Task: estimate the PBE result for O$_{4}$SiTi (No. 65) (biaxial ε$_{∥}$ = +1%, (010) plane).
Answer: longest Ti bond length in the first coordination shell 2.018 Å and perpendicular strain ε$_{⊥}$ along the (010) normal -0.177 %

Task: estimate the r2SCAN result for NbSn$_{2}$ (No. 70) ([001] axis strained by +2.4%, remaining dimensions unchanged).
Answer: calculated bandgap energy 0.00 eV
Measurements on unstrained NbSn2 (Fddd) find a band gap of 0 eV (a metal, no gap).

Task: estimate the PBE result for PbCdSTe (P4/mmm) (at 0.5 GPa).
Answer: DOS within ~0.2 eV of E$_{F}$ 0.147 states/eV per atom

Task: estimate the PBEsol result for Co$_{2}$CuHf (No. 156).
Answer: E$_{f}$ 0.30 eV atom⁻¹

Q: What does LDA give for ordered GeS$_{0.25}$Se$_{0.75}$ (No. 6) (in the Sn$_{4}$SSe$_{3}$ lattice)?
A: The calculated smallest valence-to-conduction band gap at the same k-point is 1.048 eV.

Q: What does HSE03 give for a two-dimensional (2D) nanosheet of ordered W$_{0.5}$Mo$_{0.5}$S$_{2}$ (in the WMoSe$_{4}$ lattice)?
A: The valence band maximum below the vacuum level is 5.94 eV.

Task: estimate the PBE result for AsBGaSb (No. 160).
Answer: hole effective mass (harmonic mean over directions) 0.130 m_e, G$_{H}$ 55.20 GPa, polycrystalline Young's modulus (Hill) 132.7 GPa, c$_{11}$ 155.3 GPa and c$_{12}$ 35.31 GPa

Task: estimate the PBEsol result for ordered Ti$_{3}$Ga$_{0.5}$Al$_{0.5}$C (No. 123).
Answer: calculated bandgap energy 0.00 eV